Computed values

- YSc5N6 (No. 12): LDA (remark: without LO-TO splitting) highest zone-center phonon 653 cm⁻¹
- VSn4S5Se5 (No. 8), sulfur-site chlorine (site 5 of 5), 20% Cl doping: PBE+D3(BJ) lattice constant a 22.81 Å, lattice constant b 3.712 Å, lattice constant c 8.754 Å, mean distance from the doped site to its 3 nearest neighbours 2.681 Å, change in volume per atom 2.618 %
- zinc aluminum sulfide (No. 227): PBEsol volume 18 Å³ per atom; vs expt.: volume = 17.88 Å³/atom (diffraction)
- Al2PAs (P3m1), (11-20) surface, 9.9 Å film: LDA ionization energy 5.7 eV
- GeHfO4 (No. 11), (010) facet, 5.8 Å slab: PBE theoretical band gap 4.5 eV
- zinc-blende mercury(II) selenide (No. 216), (110) facet, 17.4 Å slab: HSE06 theoretical smallest direct gap 0.700 eV; vs expt.: bulk HgSe (F-43m): band gap = 0.0 eV (zero-gap material)
- Mg2Zn3O5 (No. 160): PBE formation energy -1.9 eV per atom
- B3Al2As5 (No. 5), (100) facet, 12.4 Å slab: HSE06@PBE ionization energy 4.9 eV
- LiMgPdHg (No. 216), mercury-site zinc, on 1 of 8 sublattice sites: PBE substitution energy -0.2 eV
- 1T-TiSe2 (P-3m1), neutral Se vacancy, 27-atom cell: PBE+D3(BJ) density of states within about 0.4 eV of the Fermi level 0.404 states/eV per atom
- HfSeTe (No. 156): rev-vdW-DF2 density of states at the Fermi level 0.235 states/eV per atom, mean Fermi velocity 3.723 10⁵ m/s
- face-centered cubic platinum, (110) facet, 7.0 Å slab: PBE surface energy 1.8 J/m²; vs expt.: Pt (Fm-3m): mean surface energy = 2.28 J/m² (at the melting point)
- Ta2Mo2S5Se3 (No. 6): PBE+D3(BJ) (remark: doubtful) density of states within about 0.4 eV of the Fermi level 0.457 states/eV per atom
- Nb2W2S5Se3 (No. 156), sulfur-site arsenic (site 1 of 5), on 1 of 15 sublattice sites: PBE+D3(BJ) lattice constant a 3.268 Å, lattice constant c 24.59 Å, mean distance from the doped site to its 3 nearest neighbours 2.583 Å, change in volume per atom 0.078 %
- CsCl-type MgAu, (110) facet, 20.8 Å slab: PBE+D3 (remark: doubtful: it includes the strain energy of another functional's geometry) surface energy 1.4 J/m²
- hcp Cu (P63/mmc): EAM (force field) volume 12 Å³ per atom; vs expt.: Cu (Fm-3m): volume = 11.58 Å³/atom (diffraction)
- WGe2 (I4/mmm), neutral H interstitial, 48-atom cell: optB88-vdW density of states within about 0.4 eV of the Fermi level 0.266 states/eV per atom
- PbSi2C3 (No. 186), neutral silicon-on-lead antisite defect, 36-atom cell, chemical potentials of the pure elements: LDA (remark: doubtful: it includes the strain energy of another functional's geometry) formation energy -4.4 eV
- Zr3Ga2 (P4/mbm), (100) surface, 14.5 Å film: r2SCAN density of states within about 0.2 eV of the Fermi level 1.108 states/eV per atom
- Ga2TeSe (No. 160), 2D form, number of layers: 1: PBE+D3(BJ) (remark: doubtful) electron affinity 3.8 eV
- MoWSeTe3, 2D form: MACE-MPA-0 (machine-learned potential) energy of mixing from W2SeTe3 and Mo2SeTe3 as such sheets 13.91 meV/atom
- ε-Fe2N-type tungsten hemicarbide, carbon-site nitrogen (site 1 of 2), on 1 of 9 sublattice sites: PBE density of states within about 0.4 eV of the Fermi level 0.584 states/eV per atom
- FeCoNi2 (No. 25): MEAM (force field) lowest optical phonon at the zone centre (negative if imaginary) 154.5 cm⁻¹
- chalcopyrite BeSnP2, (110) facet, 9.5 Å slab: SevenNet-0 (machine-learned potential) surface energy 0.7 J/m²